Crystal; Space group; Case; measured; Method; Remark; Result
Zr2GeC MAX phase; -; -; -; PET-OMAD-S (machine-learned potential); -; cell volume per atom 16.1 Å³ per atom
1T-NbS2; -; uniaxially strained by +1.2% along [1-100]; -; r2SCAN+D3(BJ); -; mean transverse strain ε_trans -0.249 %
Pb2Ti2O5 (lead titanium oxide); P4/mmm; -; -; DFT-HSE06; -; cell volume per atom 13.9 Å³ per atom
Y2CrNiGe4 (yttrium chromium nickel germanide); Amm2; -; -; vdW-DF2; not the ground state; formation energy -0.32 eV atom⁻¹
C7H13Cl2N; P2_12_12_1; pressure: 1 GPa; C7H13Cl2N (P212121) at ambient pressure: volume 9.96 Å³/atom (293 K, diffraction); PBEsol+D3; -; cell volume per atom 8.2 Å³ per atom
K3AlF6 (potassium aluminum fluoride); I4/m; -; K3AlF6 (I41/a): formation enthalpy -3326.3 kJ/mol (298 K); rSCAN; doubtful: it includes the strain energy of another functional's geometry; formation energy -3.45 eV atom⁻¹
AgCu7 intermetallic; P-6m2; -; -; SevenNet-0 (machine-learned potential); -; lowest ω_opt(Γ) (< 0 if imaginary) -76.24 cm-1
Ga2Al3NP4; R3m; -; -; PET-MAD-S 1.6 (machine-learned potential); -; cell volume per atom 18.2 Å³ per atom
Ti2ZnN (titanium zinc nitride); Cmcm; -; -; BEEF-vdW; -; near-Fermi-level density of states (DOS, window half-width ≈ 0.2 eV) 0.590 states/eV per atom
PdSnSe3; C2/m; -; -; r2SCAN+rVV10; -; hole conductivity effective mass (directional harmonic mean) 1.066 m_e
wurtzite ZnTe; -; (11-20)-plane biaxial strain: +3%, cell clamped out of plane; unstrained ZnTe (F-43m): electron mass 0.13 m_e; DFT-PBEsol; -; average electron effective mass 0.08 m_e
Ge2HgS2Te; P-3m1; at 1.5 GPa; -; optB86b-vdW; -; near-Fermi-level density of states (DOS, window half-width ≈ 0.2 eV) 0.194 states/eV per atom
c-In2O3; -; -1.5% isotropic strain within the (111) plane; unstrained In2O3 (Ia-3): band gap 2.8 eV (indirect); DFT-HSE06; -; calculated E_gap 2.65 eV
PdSe2 (palladium selenide); C2/m; -; -; DFT-PBEsol; -; "shortest Se–neighbor distance in the first coordination shell 2.514 Å; longest Se bond length in the first coordination shell 2.515 Å"
FrNa2LiCu2P2; C2/m; pressure: 3 GPa; -; DFT-PBEsol; -; cell volume per atom 20.4 Å³ per atom
NbCo3Ge2 (niobium cobalt germanide); P4/mmm; -; -; GAM; -; "near-Fermi-level density of states (DOS, window half-width ≈ 0.2 eV) 0.645 states/eV per atom; degree of spin polarisation around EF 20.83 %; largest local magnetic moment (spin contribution) 0.612 μ_B"
InAu3O6; P-1; -; -; DFT-r2SCAN; -; cell volume per atom 13.7 Å³ per atom
BiFeO3; P4mm; -; -; r2SCAN+rVV10; -; average electron effective mass 1.75 m_e
layered monoclinic GeS2; -; -; volume 25.78 Å³/atom (diffraction); rVV10; -; cell volume per atom 26.1 Å³ per atom
Hf2Nb2WC5; R3m; -; -; DFT-r2SCAN; -; cell volume per atom 11.5 Å³ per atom
Zn2SiO4-V; -; -3% isotropic strain within the (001) plane; unstrained Zn2SiO4 (Imma): volume 9.90 Å³/atom (diffraction); PET-OMAD-S (machine-learned potential); -; cell volume per atom 9.7 Å³ per atom
LuCr4C4; I4/m; -; -; DFT-PBEsol; -; cell volume per atom 10.2 Å³ per atom
TiSiC2; Pmm2; -; -; DFT-PBEsol; -; calculated E_gap 0.00 eV
MgHg3STe3; Pmm2; -; -; PET-OMAD-S (machine-learned potential); -; "Voigt–Reuss–Hill shear modulus 12.08 GPa; Hill-averaged Young's modulus 33.06 GPa; VRH Poisson's ratio 0.368; longitudinal wave speed cL in a polycrystal 2.895 km/s; transverse elastic wave velocity in the polycrystal 1.324 km/s; Debye temperature from elastic constants 140.9 K"
Zr3PdNi3As4; Pm; -; -; PET-OMat-S (machine-learned potential); -; "Voigt–Reuss–Hill shear modulus 62.09 GPa; Hill-averaged Young's modulus 160.9 GPa; VRH Poisson's ratio 0.295; longitudinal wave speed cL in a polycrystal 5.281 km/s; transverse elastic wave velocity in the polycrystal 2.845 km/s; Debye temperature from elastic constants 368.9 K"
AgSO3; P2_1/m; -; -; DFT-PBEsol; doubtful; average electron effective mass 0.97 m_e
KInCl3 (potassium indium chloride); R-3; -; -; DFT-HSE06; -; calculated direct band gap 3.397 eV
In5GaP6 (indium gallium phosphide); P3m1; -1% isotropic strain within the (0001) plane; -; DFT-r2SCAN; -; strain perpendicular to the (0001) plane 0.521 %
Mg2Cd2S2SeTe; Amm2; -; -; DFT-PBEsol; -; cell volume per atom 26.8 Å³ per atom
TlVF8 (thallium vanadium fluoride); Amm2; uniaxially strained by +1% along [001]; -; DFT-HSE06; doubtful; hole conductivity effective mass (directional harmonic mean) 0.838 m_e
Cs2CaCu2S4 (cesium calcium copper sulfide); C2/m; -; -; PET-OMAD-S (machine-learned potential); -; cell volume per atom 24.3 Å³ per atom
CsKAs3 (cesium potassium arsenide); Fmmm; -; -; DFT-PBEsol; -; formation energy -0.39 eV atom⁻¹